Calculated properties

formula & symmetry & system & experiment & theory & remark & volume [Å³/atom] \\
\hline
MnCoZn₄ & #71 & - & - & HSE06 & - & 14 \\
C₅H₅ClIN & #11 & - & volume 14.63 Å³/atom (295 K, diffraction) & PET-OMAD-S+D3(BJ) (machine-learned potential) & - & 13 \\
cinnabar mercury telluride & - & - & HgTe (F-43m): volume 34.01 Å³/atom (diffraction) & LDA & - & 29 \\
NbPd₇ & #225 & 3 GPa & - & HSE06 & - & 15 \\
Ni₂CuIn₂ & #164 & (0001) plane strained biaxially by +3% & - & MACE-MPA-0 (machine-learned potential) & - & 17 \\
Au₂AgSn₄ & #166 & - & - & PET-MAD-S 1.6 (machine-learned potential) & - & 24 \\
Ti₃Co₇ & #12 & 2.5 GPa & - & MEAM (force field) & - & 12 \\
C₅H₅FIN & #11 & - & - & PET-MAD-S 1.6+D3(BJ) (machine-learned potential) & doubtful: it relaxed to a cell whose proportions differ from the given one's by over 8% & 14 \\
Cu₃Al & #194 & (101̄0) plane strained biaxially by -0.75% & - & r2SCAN & - & 12 \\
LaAu₂Li₂ & #139 & - & - & HSE06 & - & 21 \\
GdCoPbSi₂ & #40 & - & - & PET-OMat-S (machine-learned potential) & - & 19 \\
Cu & Im-3m & - & Cu (Fm-3m): volume 11.83 Å³/atom (diffraction) & HSE06 & - & 12 \\